Crystal & Space group & Case & experiment & Method & Remark & Result \\
\hline
ordered CdS$_{0.25}$Se$_{0.25}$Te$_{0.5}$ & I$\bar{4}$2m & arsenic incorporated on the sulfur sublattice, substitution level 1/4 & - & HSE06 & - & calculated largest E$_g$ near the Fermi energy 1.134 eV; calculated energy separation between the highest filled and lowest empty states 0.000 eV \\
VSiTe & P4/nmm & - & - & r2SCAN+D3(BJ) & - & formation energy per atom -0.37 eV/atom \\
InAlTe3 & Cmc21 & - & - & rVV10 & - & atomic volume 33.6 Å3/atom \\
CaZnIn & Pnma & gallium incorporated on the indium sublattice, substitution level 1/8 & - & PBEsol & - & near-Fermi-level density of states (DOS, window half-width ≈ 0.4 eV) 0.422 states/eV per atom \\
Co$_3$Cu & P$\bar{6}$m2 & - & - & LDA & - & near-Fermi-level density of states (DOS, window half-width ≈ 0.4 eV) 1.056 states/eV per atom; spin polarisation in the vicinity of the Fermi level -48.43 %; largest local spin magnetic moment μ$_{spin}$ 1.604 μB \\
BaIrO$_3$ & C2/c & calcium incorporated on the barium sublattice (10-fold site), substitution level 1/6 & - & HSE06 & doubtful: it includes the strain energy of another functional's geometry & substitutional energy 0.26 eV \\
MgSnZn$_2$O$_4$ & Cm & gallium incorporated on the zinc sublattice (site 2 of 2), substitution level 1/8 & - & PET-OMat-S (machine-learned potential) & - & substitutional energy -0.50 eV \\
CaPtGeSi$_2$ (100) & I4mm & film 6.4 angstroms in thickness & - & MACE-MPA-0 (machine-learned potential) & - & surface energy 0.82 J m⁻² \\
Co$_3$NiCu$_6$ & C2 & - & - & HSE06 & - & near-Fermi-level density of states (DOS, window half-width ≈ 0.4 eV) 0.256 states/eV per atom; spin polarisation in the vicinity of the Fermi level -18.32 %; largest local spin magnetic moment μ$_{spin}$ 2.155 μB \\
Mn$_2$RhSe$_4$ & P1 & neutral vacant selenium site (next to 4 Mn and 1 Rh), calculated in a cell of 35 atoms & - & PBEsol & doubtful: the result may have an error that comes from the set-up or the analysis & net spin magnetic moment per cell 0.033 μB \\
CeIr$_2$Sn$_2$ (100) & P4/nmm & film 8.8 angstroms in thickness & - & LDA & - & near-Fermi-level density of states (DOS, window half-width ≈ 0.2 eV) 1.166 states/eV per atom; spin polarisation in the vicinity of the Fermi level 13.91 %; largest local spin magnetic moment μ$_{spin}$ 0.152 μB \\
Pd$_2$Se$_3$ (0001) & R$\bar{3}$c & film 5.5 angstroms in thickness & - & LDA & - & near-Fermi-level density of states (DOS, window half-width ≈ 0.4 eV) 0.928 states/eV per atom \\
BaCrO$_4$ & I4$_1$/a & - & BaCrO4 (Pnma): volume 15.38 Å³/atom (diffraction) & r²SCAN & - & atomic volume 15.7 Å3/atom \\
Ca$_2$Cd$_2$P$_3$ & C2/m & - & - & r²SCAN & - & atomic volume 22.4 Å3/atom \\
CsCl-type PdCu & - & hafnium incorporated on the palladium sublattice, substitution level 1/16 & - & r2SCAN+D3(BJ)+SOC & doubtful: the average over energy may be far from the value at the Fermi level itself, and can even change the other way & near-Fermi-level density of states (DOS, window half-width ≈ 0.4 eV) 0.387 states/eV per atom \\
Na$_2$Li$_2$IrO$_4$ & C2/m & - & - & MS1 & - & largest local spin magnetic moment μ$_{spin}$ 0.642 μB \\
Hf$_5$Fe$_4$Zn & P4/mmm & - & - & vdW-DF3-opt1 & doubtful & near-Fermi-level density of states (DOS, window half-width ≈ 0.2 eV) 0.461 states/eV per atom \\
ordered Hf$_{0.5}$Zr$_{0.5}$TaSi (100) & I4mm & film 9.5 angstroms in thickness & - & r2SCAN+SOC & - & near-Fermi-level density of states (DOS, window half-width ≈ 0.2 eV) 0.792 states/eV per atom \\
zircon (ZrSiO$_4$) & - & vanadium incorporated on the silicon sublattice, substitution level 1/8 & - & HSE06 & - & calculated energy separation between the highest filled and lowest empty states 2.697 eV; net spin magnetic moment per cell 1 μB; largest local spin magnetic moment μ$_{spin}$ 0.759 μB \\
Cd$_3$Sn$_3$WO$_{12}$ & R3 & neutral vacant tin site, calculated in a cell of 38 atoms & - & HSE06 & - & calculated energy separation between the highest filled and lowest empty states 1.592 eV; net spin magnetic moment per cell 2 μB; largest local spin magnetic moment μ$_{spin}$ 0.810 μB \\
MnPd2In & Fm-3m & (110) surface, 4.5 Å film & - & SevenNet-0 (machine-learned potential) & - & surface energy 0.94 J m⁻² \\
SrAu$_2$AgGe & - & (010) slab, t$_{film}$ ≈ 9 Å, surface ∥ parent {100}_tet, Pb replacing the outermost Ge & - & optB86b-vdW & - & near-Fermi-level density of states (DOS, window half-width ≈ 0.2 eV) 0.540 states/eV per atom \\
MgHf$_2$Ga$_9$ & P4/mmm & - & - & PBEsol & - & cell length a 4.061 Å; unit-cell edge length c 12.26 Å \\
Au3SnSb2 & I4/mmm & - & - & PBEsol & - & atomic volume 22.7 Å3/atom \\
HgC$_4$N$_2$H$_4$Br$_2$ & C2/m & neutral vacant nitrogen site, 26-atom supercell, referenced to the pure elements & - & SevenNet-l3i5+D3(BJ) (machine-learned potential) & - & defect formation energy 1.01 eV \\
ordered TiIn$_{0.8}$Al$_{0.2}$ (101) & P4/mmm & film 8.7 angstroms in thickness & - & HSEsol & - & WF 3.65 eV \\
Mg3Zn5O8 & Pm & - & - & HSE06@PBE & - & calculated largest E$_g$ near the Fermi energy 3.115 eV; calculated energy separation between the highest filled and lowest empty states 3.115 eV \\
1T-NbSe$_2$ & - & yttrium incorporated on the niobium sublattice, substitution level 1/9 & - & optB86b-vdW & doubtful: it includes the strain energy of another functional's geometry & substitutional energy -1.28 eV \\
BaMgIn$_2$Ga$_2$ & P$\bar{3}$m1 & - & - & HSE12s & - & calculated bandgap energy 0.00 eV \\
Sc3PdGa2 & P4/mmm & - & - & r²SCAN & - & cell length a 3.346 Å; unit-cell edge length c 9.859 Å; crystallographic density D$_x$ 5.726 g/cm3; nearest-neighbor distance averaged over all atoms 2.875 Å; smallest interatomic separation 2.857 Å \\
TiPtCu$_4$ & F$\bar{4}$3m & palladium incorporated on the platinum sublattice, 25% Pd substitution & - & r2SCAN+SOC & - & near-Fermi-level density of states (DOS, window half-width ≈ 0.4 eV) 0.479 states/eV per atom \\
Rb2MnF4 & C2/m & - & - & r²SCAN & - & cell length a 5.967 Å; cell parameter along the b axis 5.968 Å; unit-cell edge length c 7.535 Å \\